According to PBEsol, La on the Er site (La_Er) in elpasolite Cs2NaErCl6 (substitution level 1/4) has a lattice parameter a of 10.70 Å, a mean distance between the dopant and its 6 nearest neighbours of 2.722 Å and a change in average atomic volume of 2.255 %.
According to r2SCAN, Nb6WRh [Pm-3] has a lattice parameter a of 5.182 Å.
At the r2SCAN level, ordered Mg3In0.5Al0.5 [P4/mmm] shows a lattice parameter a of 4.411 Å and a c of 8.833 Å.
According to PBEsol, HoIn3 [Pm-3m] has a lattice parameter a of 4.560 Å, a ρ of 8.919 g cm⁻³, an average distance from each atom to its closest neighbor of 3.225 Å and a closest atom–atom distance of 3.225 Å. In experiments on it, a = 4.573 Å (diffraction).
According to r²SCAN+rVV10, CaMnCl4 [P2/m] has a lattice parameter a of 5.805 Å, a lattice parameter b of 3.851 Å, a c of 6.696 Å, a ρ of 2.627 g cm⁻³, an average distance from each atom to its closest neighbor of 2.577 Å and a conventional unit cell angle β of 90.32 °.
At the r2SCAN level, Ge on the Ga site (Ge_Ga) in VFeCoGa [F-43m] (doped with 12.5% germanium) (remark: doubtful) shows a lattice parameter a of 5.733 Å, a mean distance between the dopant and its 8 nearest neighbours of 2.494 Å and a change in average atomic volume of 1.385 %.
According to r2SCAN, Sn on the Te site (Sn_Te) in Ga2S2Te [I41md] (substitution level 1/6) has a lattice parameter a of 7.131 Å, a c of 10.23 Å, a mean distance between the dopant and its 2 nearest neighbours of 2.715 Å and a change in average atomic volume of -0.193 %.
According to r2SCAN, BeCdZn2S4 [Cm] has a lattice parameter a of 25.23 Å, a lattice parameter b of 3.789 Å, a c of 6.594 Å and a conventional unit cell angle β of 95.37 °.
According to r2SCAN, Rh substituting for Zn in wurtzite ZnS [P63mc] (1 in 18) has a lattice parameter a of 3.810 Å, a c of 6.254 Å, a mean distance between the dopant and its 4 nearest neighbours of 2.382 Å and a change in average atomic volume of 0.375 %.
At the HSE06 level, SrBPO5 [P3121] shows a lattice parameter a of 6.875 Å and a c of 6.835 Å. Measurements on it find a = 6.849 Å (trigonal).
At the r²SCAN+D3(BJ) level, Sn on the Ta site (Sn_Ta) in 2H-tantalum(IV) selenide (substitution level 1/8) shows a lattice parameter a of 3.488 Å, a c of 12.98 Å, a mean distance between the dopant and its 6 nearest neighbours of 2.722 Å and a change in average atomic volume of 2.471 %.
At the r2SCAN level, K on the Sr site (K_Sr) (next to 12 Al, 3 Ca and 1 Sr) in ordered Sr0.75Ca0.25Al2 [R3m] (substitution level 1/12) shows a lattice parameter a of 5.793 Å, a c of 28.38 Å, a mean distance between the dopant and its 16 nearest neighbours of 3.443 Å and a change in average atomic volume of 0.202 %.
At the PBEsol level, Ge on the Sb site (Ge_Sb) in Th3P4-type U3Sb4 (doped with 6.25% germanium) shows a lattice parameter a of 8.914 Å, a mean distance between the dopant and its 9 nearest neighbours of 3.115 Å and a change in average atomic volume of -1.329 %.
At the r2SCAN level, CuRhF6 [R-3] shows a lattice parameter a of 4.846 Å and a c of 13.50 Å.
At the PBEsol level, S on the Br site (S_Br) in europium hydride bromide [P4/nmm] (substitution level 1/8) shows a lattice parameter a of 4.032 Å, a c of 7.006 Å, a mean distance between the dopant and its 9 nearest neighbours of 2.947 Å and a change in average atomic volume of -1.956 %.
According to PBEsol, Zn on the Ga site (Zn_Ga) in pentamagnesium digallide [C2/c] (substitution level 1/8) has a lattice parameter a of 9.148 Å, a lattice parameter b of 13.55 Å, a c of 5.973 Å, a mean distance between the dopant and its 10 nearest neighbours of 2.888 Å and a change in average atomic volume of -0.222 %.